First-principles data

CsKSn4Cl10 (I422)
functional: DFT (PBE)
remark: doubtful
electron effective mass: 0.54 m0

Li3AgBe4P4 (I4mm), neutral P vacancy defect (v_P) (site 2 of 3), simulation box of 24 atoms
functional: DFT (PBE)
mean outward displacement of first-shell atoms from the defect site: 0.005 Å
largest displacement of a host atom: 0.218 Å

ordered Sb$_{2}$Se$_{1.5}$Te$_{1.5}$ (Pm), two-dimensional crystal, 2-layer
functional: HSE06@PBE
remark: doubtful
ionization potential (IP): 4.6 eV

BCoRe(100) surface (Pnma), slab thickness = 5.6 Å
functional: DFT (r2SCAN)
remark: doubtful: it includes the strain energy of another functional's geometry
E$_{surf}$: 3.6 J/m2

ordered Ta$_{0.5}$Nb$_{0.5}$Ru (P4/mmm)
functional: MACE-MPA-0 (machine-learned potential)
C$_{44}$: 42.53 GPa

ordered Mg$_{0.5}$Zn$_{0.5}$Al$_{2}$O$_{4}$ (F$\bar{4}$3m), neutral oxygen vacancy (VO) (next to 3 Al and 1 Mg), 28-atom supercell, elemental reference states
functional: SevenNet-l3i5 (machine-learned potential)
formation energy E$_{f}$: 7.5 eV

magnesium oxide(110) surface, slab thickness = 9.0 Å
functional: DFT (LDA)
E$_{surf}$: 2.7 J/m2
measured: MgO (Fm-3m): surface energy 1.2 J/m² (experimental)

C$_{2}$SiTa (P6$_{3}$mc)
functional: PET-OMat-S (machine-learned potential)
bulk elastic modulus: 192 GPa

SnSi4Ge5 (Cm), neutral Si vacancy (site 2 of 4), 30-atom cell
functional: DFT (PBE)
computed gap between the highest occupied and lowest unoccupied levels: 0.000 eV

ordered GeS$_{0.5}$Se$_{0.5}$ (P2$_{1}$/m)
functional: rVV10
average spacing between adjacent layers: 5.490 Å

CoMnV$_{2}$ (P4/mmm)
functional: vdW-DF-cx
V/N: 12 Å3/atom

ordered Ga$_{0.5}$Al$_{0.5}$P$_{0.5}$Sb$_{0.5}$(11$\bar{2}$0) surface (R3m), slab thickness = 4.1 Å
functional: DFT (PBEsol)
CBM depth below vacuum: 4.3 eV

MnSSe (P2/m), two-dimensional crystal, 2-layer
functional: rev-vdW-DF2
DOS within ~0.2 eV of E$_{F}$: 0.462 states/eV per atom
DOS spin polarization near E$_{F}$: -36.34 %
maximum local spin moment: 2.691 Bohr magnetons

ordered Hf$_{0.25}$Zr$_{0.25}$Ti$_{0.5}$O$_{2}$ (Imm2)
functional: DFT (PBE)
computed direct band gap: 2.467 eV

aluminum nitride(11$\bar{2}$0) surface, slab thickness = 4.7 Å
functional: HSE03
computed energy band gap: 3.0 eV
measured: bulk AlN (2H, P63mc): band gap 6.2 eV (300 K)

As$_{2}$CaNi$_{2}$(100) surface (I4/mmm), slab thickness = 4.1 Å
functional: DFT (PBE)
E$_{surf}$: 0.8 J/m2

InGaZnO4 (R3m), (11-20) surface, 5.0 Å film
functional: DFT (PBEsol)
CBM depth below vacuum: 4.7 eV

Al$_{2}$Ga$_{2}$GeO$_{8}$ (C2/m), cadmium at the gallium position (CdGa), sublattice concentration 1/4
functional: DFT (PBE)
remark: doubtful: the moment doesn't fit the electron count, so bands are partly filled on this k-mesh
computed maximum bandgap in the neighbourhood of the Fermi energy: 2.300 eV
computed gap between the highest occupied and lowest unoccupied levels: 0.000 eV

Hf$_{5}$Sc(10$\bar{1}$0) surface (P$\bar{6}$2m), slab thickness = 9.5 Å
functional: DFT (PBEsol)
mean nearest-neighbour distance: 3.007 Å
slab thickness between the outermost nuclei: 7.648 Å
minimum atomic pair distance r$_{min}$: 2.979 Å

HfTi$_{2}$(100) surface (C2/m), slab thickness = 10.6 Å
functional: DFT (PBE)
E$_{surf}$: 2.1 J/m2

AuCuTi$_{2}$ (P4mm), zirconium at the titanium position (ZrTi) (next to 2 Au, 4 Cu and 8 Ti), doped with 25% zirconium
functional: DFT (r2SCAN)
DOS within ~0.4 eV of E$_{F}$: 0.548 states/eV per atom

silver(II) oxide(101) surface (P4$_{2}$/mmc), slab thickness = 11.1 Å
functional: DFT (PBE)
remark: doubtful: it includes the strain energy of another functional's geometry
E$_{surf}$: 0.6 J/m2

α-quartz silica(0001) surface, slab thickness = 9.1 Å
functional: PBE+D3
ionization potential (IP): 8.4 eV
measured: SiO2 (amorphous): ionisation energy 9.4 eV

InAl4GaN6 (Cm)
functional: DFT (PBEsol)
mean bond length at the Ga site for 4-fold coordination: 1.977 Å
mean bond length at the Al site for 4-fold coordination: 1.903 Å

ordered LiGaSi$_{0.5}$Ge$_{0.5}$ (P$\bar{4}$m2)
functional: DFT (PBEsol)
density: 4.081 g/cm^3
mean bond length at the Ge site for 4-fold coordination: 2.574 Å

wurtzite cadmium telluride (P6$_{3}$mc), manganese at the cadmium position (MnCd), doped with 5.56% manganese and biaxially strained by +1.6% in the (0001) plane
functional: DFT (PBEsol)
cell length a: 4.642 Å
c: 7.420 Å
⟨d$_{NN}$⟩ (dopant site, 4-fold coordination): 2.711 Å
change in average atomic volume: -0.501 %

C$_{6}$Si$_{5}$Ti (P3m1), boron at the carbon position (BC) (site 1 of 6), doped with 16.7% boron
functional: DFT (r2SCAN)
net spin magnetization integrated over the cell: 1 Bohr magnetons
maximum local spin moment: 0.475 Bohr magnetons

MoSSe (P-3m1), sheet, 3 layers
functional: LDA (VWN)
computed direct band gap: 1.624 eV

Ge3Si2C (Imm2), (100) surface, 3.6 Å film
functional: DFT (LDA)
mean nearest-neighbour distance: 1.986 Å
slab thickness between the outermost nuclei: 2.876 Å
minimum atomic pair distance r$_{min}$: 1.798 Å

Al$_{2}$CS(11$\bar{2}$0) surface (R3m), slab thickness = 5.1 Å
functional: DFT (LDA)
E$_{vac}$ − E$_{F}$: 3.7 eV

BInP$_{2}$(11$\bar{2}$0) surface (R3m), slab thickness = 3.6 Å
functional: PET-OMat-S (machine-learned potential)
E$_{surf}$: 0.1 J/m2

Sb2S3 (R-3m), sheet, 1 layer
functional: HSE06@PBE
computed energy band gap: 1.2 eV
measured: bulk Sb2S3 (orthorhombic stibnite, Pnma): band gap 1.7 eV (single crystal, optical absorption)